Computed values

formula & symmetry & method & result & lab value \\
\hline
orthorhombic Cl$_{2}$Hg$_{3}$S$_{2}$ & F222, No. 22 & DFT (r2SCAN) & net spin moment 0.00 Bohr magnetons per atom & - \\
monoclinic BaLi$_{2}$O$_{14}$Si$_{6}$ & P2, No. 3 & DFT (r2SCAN) & crystallographic density D$_{x}$ 2.87 g/cm³; crystal binding energy relative to isolated atoms 6.10 eV atom⁻¹ & - \\
cubic CrO$_{6}$OsSr$_{2}$ & Fm$\bar{3}$m, No. 225 & r2SCAN+rVV10 & enthalpy of formation -2.49 eV atom⁻¹ & - \\
tetragonal FORh & P4$_{2}$/m, No. 84 & DFT (r2SCAN) & enthalpy of formation -1.28 eV atom⁻¹ & - \\
hexagonal Ba$_{3}$CoI$_{2}$O$_{3}$ & P$\bar{6}$m2, No. 187 & r2SCAN+U & enthalpy of formation -2.31 eV atom⁻¹ & - \\
UNiSn & F-43m & DFT (r2SCAN) & maximum atomic magnetic moment μ$_{max}$ 1.94 μB; J$_{s}$ 0.00 T; Fermi-level spin polarization magnitude 0.0 %; FM stabilisation energy against the most favourable competing order -28 meV per magnetic atom & - \\
orthorhombic CuGeO$_{3}$ & - & DFT-PBEsol & frontier d-band width 1.15 eV; largest transfer integral within the frontier d-band manifold 0.189 eV; effective lattice dimensionality set by the strong intersite hopping amplitudes 1; spread of the on-site energies of the frontier d orbitals 0.00 eV & - \\
CaCo3Ge2 & P6/mmm & DFT (r2SCAN) & average volume per atom 14.5 A^3/atom & - \\
cubic Ga$_{3}$LiP$_{4}$Zn & P$\bar{4}$3m, No. 215 & r2SCANh & calculated direct band gap 2.22 eV; crystallographic density D$_{x}$ 4.01 g/cm³; decomposition energy (negative if stable) 47 meV/atom & - \\
cubic MnW & Pm$\bar{3}$m, No. 221 & DFT-PBE & average volume per atom 13.6 A^3/atom & - \\
monoclinic AlCo$_{2}$Na$_{3}$O$_{6}$ & C2/m, No. 12 & DFT (r2SCAN) & enthalpy of formation -1.99 eV atom⁻¹ & - \\
hexagonal BiPb$_{3}$ & P$\bar{6}$m2, No. 187 & DFT (r2SCAN) & enthalpy of formation 0.06 eV atom⁻¹ & - \\
BaZrTe3 & Pnma & r2SCAN+rVV10 & average volume per atom 34.5 A^3/atom & - \\
orthorhombic BaBiO$_{3}$ & Imma, No. 74 & DFT (r2SCAN) & crystallographic density D$_{x}$ 7.90 g/cm³; crystal binding energy relative to isolated atoms 4.55 eV atom⁻¹; N(E$_{F}$) 0.175 per eV per atom & BaBiO3 (orthorhombic): density = 7.88 g/cm³ \\
tetragonal H$_{5}$RuSr$_{2}$ & P4/mmm, No. 123 & DFT (r2SCAN) & maximum atomic magnetic moment μ$_{max}$ 0.05 μB; J$_{s}$ 0.05 T; Fermi-level spin polarization magnitude 47 %; FM stabilisation energy against the most favourable competing order 21 meV per magnetic atom & - \\
triclinic As$_{7}$K$_{3}$ & P$\bar{1}$, No. 2 & DD-RSH-CAM with spin-orbit coupling & calculated band gap E$_{g}$ 2.53 eV & - \\
rhombohedral Pd$_{3}$Zr & R$\bar{3}$m, No. 166 & DFT (r2SCAN) & enthalpy of formation -0.84 eV atom⁻¹ & Pd3Zr (P63/mmc): formation enthalpy = -338 kJ/mol, or -0.875 eV per atom \\
tetragonal FeNbO$_{6}$V & P4$_{2}$nm, No. 102 & r2SCAN+U & net spin moment 0.00 Bohr magnetons per atom & - \\
orthorhombic Cu$_{2}$HfK$_{2}$S$_{4}$ & C222, No. 21 & hybrid DFT (HSE06) & calculated band gap E$_{g}$ 3.17 eV & - \\
Li2CrF4 & C2/m & DFT (r2SCAN) & average volume per atom 11.0 A^3/atom & - \\
tetragonal NbNi$_{2}$ScSn$_{2}$ & I$\bar{4}$2d, No. 122 & DFT-PBE & calculated band gap E$_{g}$ 0.63 eV & - \\
tetragonal BaGe$_{2}$Zn$_{2}$ & I4/mmm, No. 139 & r2SCAN+rVV10 & average volume per atom 21.3 A^3/atom & - \\
tetragonal InRbSe$_{2}$ & I$\bar{4}$m2, No. 119 & hybrid DFT (HSE06) & calculated band gap E$_{g}$ 1.91 eV & - \\
monoclinic KRbSn$_{2}$ & Cc, No. 9 & DFT (r2SCAN) & average volume per atom 42.1 A^3/atom & - \\